First-principles data

anti-CdI2-type Ti₂O; DFT (PBE); density of states within about 0.2 eV of the Fermi level: 0.363 states/eV per atom
rhombohedral GaIn₆Sb₇ (R3m), neutral In_Sb center (site 5 of 7), relative to the pure elements, supercell of 42 atoms; PET-OMat-S (machine-learned potential); defect formation energy: 1.22 eV
trigonal SrSi₂ (P-3m1), Sb_Si center, 1 of 18 replaced; r2SCAN meta-GGA; density of states within about 0.4 eV of the Fermi level: 0.219 states/eV per atom
monoclinic Zn₂MgO₃ (P2₁), neutral V_O center (next to 3 Mg and 1 Zn), relative to the pure elements, supercell of 24 atoms; MACE-MPA-0 (machine-learned potential); defect formation energy: 5.99 eV
trigonal CdCrSTe (P3m1), (11-20) surface plane, thickness t = 3.8 Å; DFT (PBEsol); mean distance to the nearest neighbour: 2.529 Å; distance between the film's outermost nuclei: 3.032 Å; shortest distance between two atoms: 2.342 Å
orthorhombic Ru₄Nb₃Ta (Cmmm); PET-MAD-S 1.6 (machine-learned potential) (remark: without LO-TO splitting); top optical phonon: 251 cm-1
MgGeN2 (P3m1), (11-20) surface, 6.4 Å film; PBE0@PBE; computed band gap: 3.06 eV; vs expt.: MgGeN2 (Pna21): band gap = 4.28 eV (film, optical transmittance)
rorisite (CaFCl); DFT (PBE); shear modulus (Hill average): 22.34 GPa; Young's modulus (Hill average): 57.74 GPa; elastic constant C11: 95.64 GPa; elastic constant C12: 32.08 GPa; elastic constant C13: 38.80 GPa; elastic constant C33: 42.72 GPa